With r2SCAN meta-GGA, we obtain for Hf2CAs (space group #194) (+1% (0001) biaxial strain) a lattice constant a of 3.482 Å, a c-axis length of 12.23 Å, a volumetric mass density of 11.48 g/cm3, a mean distance to the closest neighbouring atom of 2.446 Å, a shortest bond length from Hf to its first coordination sphere of 2.356 Å and a longest Hf bond length in the first coordination shell of 2.356 Å. Calculations on C7H9NO2Se (space group #1) (uniaxial strain ∥ [001]: +1.2%) with HSE06+D3 yield a lattice constant a of 5.170 Å, a cell parameter along the b axis of 8.331 Å, a c-axis length of 10.01 Å, a volumetric mass density of 1.803 g/cm3, a mean distance to the closest neighbouring atom of 1.186 Å and a shortest bond length from N to its first coordination sphere of 1.022 Å. With r2SCAN meta-GGA, we obtain for La4FeAg2 (space group #12) (at 6 gigapascals) a lattice constant a of 10.99 Å, a cell parameter along the b axis of 5.139 Å, a c-axis length of 6.309 Å, a volumetric mass density of 8.150 g/cm3, a mean distance to the closest neighbouring atom of 2.640 Å and a ⟨dNN⟩ (Fe site, 8-fold coordination) of 2.751 Å. With r2SCAN+D3(BJ), we obtain for C4H4N6S2 (space group #15) (at 8 gigapascals) a lattice constant a of 12.40 Å, a cell parameter along the b axis of 5.528 Å, a c-axis length of 9.764 Å, a volumetric mass density of 2.326 g/cm3, a mean distance to the closest neighbouring atom of 1.242 Å and a shortest bond length from N to its first coordination sphere of 1.048 Å. When C4H4N6S2 (C2/c) is measured, a = 14.052, b = 6.404, c = 9.928 Å (single crystal, 293 K, single-crystal X-ray diffraction, on the paper's own axes). With r2SCAN meta-GGA, we obtain for TiTa2Ge2 (space group #127) a lattice constant a of 6.749 Å, a c-axis length of 3.568 Å, a volumetric mass density of 11.34 g/cm3 and a mean distance to the closest neighbouring atom of 2.586 Å. With HSE06 hybrid DFT, we obtain for stolzite (PbWO4) (uniaxial strain ∥ [001]: +1%) a lattice constant a of 5.487 Å, a c-axis length of 12.23 Å, a volumetric mass density of 8.205 g/cm3, a mean distance to the closest neighbouring atom of 1.930 Å, a shortest bond length from O to its first coordination sphere of 1.786 Å and a longest O bond length in the first coordination shell of 1.786 Å. Experimentally, unstrained PbWO4 (tetragonal, I41/a) has a = 5.44, c = 12.01 Å and a density of 8.28 g/cm³. Calculations on Ga5N2P2As (space group Imm2) (+2% uniaxial strain along [010]) with r2SCAN meta-GGA yield a lattice constant a of 3.650 Å, a cell parameter along the b axis of 3.726 Å, a c-axis length of 24.71 Å, a volumetric mass density of 5.075 g/cm3, a mean distance to the closest neighbouring atom of 2.194 Å and a shortest bond length from P to its first coordination sphere of 2.312 Å. With DFT (PBEsol), we obtain for Mn2AlB2 MAB phase (spiral order, spins rotating in 120° steps) a lattice constant a of 2.869 Å, a cell parameter along the b axis of 10.99 Å, a c-axis length of 2.791 Å, a volumetric mass density of 5.981 g/cm3 and a mean distance to the closest neighbouring atom of 1.990 Å. In experiments on Mn2AlB2 (Cmmm), a = 2.92, b = 11.061, c = 2.896 Å (powder XRD, on the paper's own axes). With r2SCAN meta-GGA, we obtain for a two-dimensional structure of NbWTe4 a lattice constant a of 3.623 Å, a cell parameter along the b axis of 6.271 Å, a mean distance to the closest neighbouring atom of 2.745 Å and a thickness d from the bottommost to the topmost atom of 3.779 Å. Calculations on BaZn2O3 (space group #71) with HSE06 hybrid DFT yield a lattice constant a of 3.517 Å, a cell parameter along the b axis of 4.323 Å, a c-axis length of 10.50 Å, a volumetric mass density of 6.574 g/cm3 and a mean distance to the closest neighbouring atom of 2.136 Å. With HSE06 hybrid DFT, we obtain for BSiSbN4 (space group #146) a lattice constant a of 4.838 Å, a c-axis length of 15.01 Å, a volumetric mass density of 3.547 g/cm3 and a mean distance to the closest neighbouring atom of 1.552 Å. With DFT (PBEsol), we obtain for Fe4CoGa5 (space group P4/mmm) (-2% biaxial strain in the (001) plane) a lattice constant a of 2.794 Å, a c-axis length of 14.61 Å, a volumetric mass density of 9.185 g/cm3, a mean distance to the closest neighbouring atom of 2.456 Å, a shortest bond length from Co to its first coordination sphere of 2.454 Å and a longest Co bond length in the first coordination shell of 2.454 Å. With r2SCAN meta-GGA, we obtain for V4CuNi3 (space group #42) (-1.5% (001) biaxial strain) a lattice constant a of 4.875 Å, a cell parameter along the b axis of 8.226 Å, a c-axis length of 9.261 Å, a volumetric mass density of 7.930 g/cm3, a mean distance to the closest neighbouring atom of 2.432 Å and a shortest bond length from Cu to its first coordination sphere of 2.438 Å. With r2SCAN meta-GGA, we obtain for Sr3Ru2O7 (space group #139) (-0.8% (001) biaxial strain) a lattice constant a of 3.913 Å, a c-axis length of 20.44 Å, a volumetric mass density of 6.122 g/cm3, a mean distance to the closest neighbouring atom of 2.118 Å, a shortest bond length from O to its first coordination sphere of 1.957 Å and a longest O bond length in the first coordination shell of 2.005 Å. Measurements on unstrained Sr3Ru2O7 (body-centred tetragonal, n=2 Ruddlesden-Popper, I4/mmm) find a = 3.89, c = 20.732 Å (single crystal). Calculations on Ga7N3As3Sb (space group #44) (uniaxial strain ∥ [100]: +2%) with r2SCAN meta-GGA yield a lattice constant a of 3.740 Å, a cell parameter along the b axis of 3.684 Å, a c-axis length of 36.66 Å, a volumetric mass density of 5.763 g/cm3, a mean distance to the closest neighbouring atom of 2.223 Å and a shortest bond length from As to its first coordination sphere of 2.381 Å. With r2SCAN meta-GGA, we obtain for PbSn2S3 (space group #164) (uniaxial strain ∥ [1-100]: -0.75%) a lattice constant a of 4.127 Å, a c-axis length of 10.19 Å, a volumetric mass density of 5.946 g/cm3, a mean distance to the closest neighbouring atom of 2.914 Å, a shortest bond length from S to its first coordination sphere of 2.902 Å and a longest S bond length in the first coordination shell of 2.977 Å. With HSE06 hybrid DFT, we obtain for Zn3SnHg2S6 (space group #1) (uniaxial strain ∥ [100]: -3.6%) a lattice constant a of 6.484 Å, a cell parameter along the b axis of 7.093 Å, a c-axis length of 7.091 Å, a volumetric mass density of 5.329 g/cm3, a mean distance to the closest neighbouring atom of 2.406 Å and a shortest bond length from Sn to its first coordination sphere of 2.740 Å. Calculations on ScV2 (space group #191) (+2% (0001) biaxial strain) with r2SCAN meta-GGA yield a lattice constant a of 4.612 Å, a c-axis length of 2.737 Å, a volumetric mass density of 4.837 g/cm3, a mean distance to the closest neighbouring atom of 2.687 Å, a shortest bond length from V to its first coordination sphere of 2.663 Å and a longest V bond length in the first coordination shell of 2.994 Å. With r2SCAN meta-GGA, we obtain for Al3B4N6As (space group #160) (+0.8% (0001) biaxial strain) a lattice constant a of 2.952 Å, a c-axis length of 50.62 Å, a volumetric mass density of 3.692 g/cm3, a mean distance to the closest neighbouring atom of 1.662 Å, a shortest bond length from As to its first coordination sphere of 1.944 Å and an out-of-plane strain normal to (0001) of -0.227 %. Calculations on ZrTi2Pt3Si3 (space group #156) (-1% (0001) biaxial strain) with HSE06 hybrid DFT yield a lattice constant a of 4.146 Å, a c-axis length of 10.37 Å, a volumetric mass density of 9.211 g/cm3, a mean distance to the closest neighbouring atom of 2.527 Å, a shortest bond length from Ti to its first coordination sphere of 2.501 Å and a longest Ti bond length in the first coordination shell of 2.544 Å. With HSE06 hybrid DFT, we obtain for RbNaZnS2 (space group #15) a lattice constant a of 8.181 Å, a cell parameter along the b axis of 11.74 Å, a c-axis length of 6.470 Å, a volumetric mass density of 3.064 g/cm3, a mean distance to the closest neighbouring atom of 2.636 Å and a lattice angle β of the conventional cell of 123.9 degrees. With r2SCAN meta-GGA, we obtain for ordered MgS0.25Se0.5Te0.25 (space group #21) (uniaxial strain ∥ [001]: -0.8%) a lattice constant a of 6.001 Å, a cell parameter along the b axis of 18.10 Å, a c-axis length of 11.86 Å, a volumetric mass density of 3.208 g/cm3, a mean distance to the closest neighbouring atom of 2.537 Å and a shortest bond length from S to its first coordination sphere of 2.468 Å. With r2SCAN meta-GGA, we obtain for Mg2RhAl3 (space group #166) a lattice constant a of 5.275 Å, a c-axis length of 12.44 Å, a volumetric mass density of 3.865 g/cm3, a mean distance to the closest neighbouring atom of 2.706 Å, a shortest bond length from Al to its first coordination sphere of 2.572 Å and a longest Al bond length in the first coordination shell of 3.080 Å. Calculations on MoCo4Cu (space group #97) with r2SCAN meta-GGA yield a lattice constant a of 5.569 Å, a c-axis length of 4.851 Å, a volumetric mass density of 8.724 g/cm3 and a mean distance to the closest neighbouring atom of 2.291 Å.